Calculated properties

| Formula | Symmetry | Case | experiment | Functional | Remark | Result |
|---|---|---|---|---|---|---|
| WGe2 | I4/mmm | +3.6% biaxial strain in the (001) plane, other dimensions held | - | PET-MAD-S 1.6 (machine-learned potential) | - | energy relative to the unstrained cell 47.52 meV/atom; mean in-plane stress, positive in tension 12.92 GPa |
| TaHf₇N₄ | P3m1 | - | - | HSE | - | volume 15.2 Å³/atom |
| ZrPd₂In | P4/mmm | - | - | r2SCAN+SOC | - | formation energy -0.65 eV/atom |
| K₃MnCl₅ | I4/mcm | - | - | GGA-PBEsol | - | elastic constant C44 10.89 GPa; largest spin moment on one atom 4.196 μB; Poisson's ratio (Hill average) 0.274; longitudinal speed of sound in a polycrystal 3.328 km/s; transverse speed of sound in a polycrystal 1.856 km/s; elastic Debye temperature 203.9 K |
| Ba₃CaSi₂O₉ | P3̄m1 | - | - | r²SCAN | - | formation energy -2.77 eV/atom |
| Mn₃PtPdNi₇ | Pmmm | - | - | PBEsol+SOC | - | net magnetic moment 1.16 μB/atom |
| carbon tetrabromide phase II | - | at 4 GPa | - | HSE06+D3(BJ) | without LO-TO splitting | highest zone-center phonon frequency 714 cm-1 |
| Zn₂SnMg₂Se₅ | I4mm | - | - | r²SCAN | - | formation energy -0.82 eV/atom |
| Lu₂S₃ (lutetium(III) sulfide) | Pnma | -2% uniaxial strain along [001] | - | GGA-PBEsol | - | hole mass (harmonic mean over directions) 0.550 m_e; energy relative to the unstrained cell 2.327 meV/atom; uniaxial stress, positive in tension -1.812 GPa |
| 21R-silicon carbide | - | +2.25% shear strain between [1-100] and [0001] | unstrained SiC (phase not stated): electron mass = 0.6 m_e (mean value) | GGA-PBEsol | - | mean electron effective mass 0.45 m_e |
| Ti₃GeO | Cmcm | - | - | r²SCAN | - | volume 13.4 Å³/atom |
| Ta2GaC | P63/mmc | at 15 GPa | - | r²SCAN | - | volume 13.3 Å³/atom |
| Mn₃In₂Si | Cmmm | - | - | GGA-PBEsol | - | lowest optical phonon at the zone centre (negative if imaginary) 80.19 cm⁻¹ |
| CdSiP₂ (cadmium silicon phosphide) | I4̄2d | -0.75% biaxial strain in the (001) plane | - | HSE | - | volume 21.1 Å³/atom |
| LiNbPtZn | F-43m | - | - | PBEsol+DMFT | - | largest lasting moment of a d shell in the paramagnet 0.000 μB; largest instantaneous moment of a d shell 1.781 μB |
| BaLaTe2F | P4/nmm | - | - | PET-MAD-S 1.6+D3(BJ) (machine-learned potential) | - | volume 32.6 Å³/atom |
| MgGa₂Te₄ | I422 | at 2 GPa | - | r²SCAN | - | onset of strong absorption (10 per μm) 1.742 eV; reflectance at 589 nm 40.86 %; refractive index at 589 nm 4.244; extinction coefficient at 589 nm 1.097; refractive index at 193 nm 1.388; extinction coefficient at 193 nm 2.423 |
| NaLa₂O₃H | Immm | - | - | r²SCAN | - | hole mass (harmonic mean over directions) 2.682 m_e |
| Nb₈Re | I4/mmm | at 12 GPa | - | r²SCAN | - | lattice constant a 9.672 Å; lattice constant c 3.191 Å; density 10.34 g/cm³; mean distance to the nearest neighbour 2.757 Å; shortest distance from Nb to its first shell of neighbours 2.740 Å; longest distance from Nb to its first shell of neighbours 3.261 Å |
| LaHgSbS | R3̄m | - | - | GGA-PBEsol | - | volume 27.9 Å³/atom |
| Ni₂AgAl₅ | Imm2 | - | - | EAM (force field) | doubtful: it relaxed to a cell whose proportions differ from the given one's by over 8% | bulk modulus 102 GPa |
| TaTi3C2Ge2 | Pmm2 | +0.8% uniaxial strain along [001] | - | GGA-PBEsol | doubtful: the average over energy may be far from the value at the Fermi level itself, and can even change the other way | density of states within about 0.2 eV of the Fermi level 0.571 states/eV per atom |
| MgCo₂BiO₆ | R3 | - | - | PBEsol+DMFT | - | largest lasting moment of a d shell in the paramagnet 0.464 μB; largest instantaneous moment of a d shell 1.393 μB; mass enhancement of the quasiparticles 1.446 |
| Ge₃Cl₂Br₄ | P3̄m1 | +1.2% biaxial strain in the (0001) plane | - | HLE17 | - | theoretical band gap 3.08 eV |
| ZrRu₃N₄ | Cmmm | at 12 GPa | - | r²SCAN | - | longest distance from Ru to its first shell of neighbours 2.163 Å; change in volume -3.541 % |
| Sr2In6Si | P-3m1 | - | - | OFR2 | - | density of states within about 0.2 eV of the Fermi level 0.451 states/eV per atom |
| SO₂ (sulphur dioxide) | Aea2 | - | volume = 18.45 Å³/atom (143 K, diffraction) | PET-MAD-S 1.6+D3(BJ) (machine-learned potential) | - | volume 17.7 Å³/atom |
| Pd₃Ni₃Ag₂AuSn₆ | R3 | +2% biaxial strain in the (10-10) plane, other dimensions held | - | HSEsol | - | density of states within about 0.4 eV of the Fermi level 0.273 states/eV per atom; energy relative to the unstrained cell 12.05 meV/atom; mean in-plane stress, positive in tension 5.255 GPa |
| Cd₅BeS₃Te₃ | Cm | - | - | mTASK | - | mean electron effective mass 0.21 m_e |
| Ta7Mo | R-3m | - | - | PET-OMat-S (machine-learned potential) | - | formation energy -0.04 eV/atom |
| ThSF₂ | Pmmn | - | - | GGA-PBEsol | - | transverse speed of sound in a polycrystal 2.482 km/s; elastic Debye temperature 330.0 K |
| CrBr₂ (chromium dibromide) | Cmc2₁ | - | - | r²SCAN | not the ground state | largest spin moment on one atom 3.519 μB |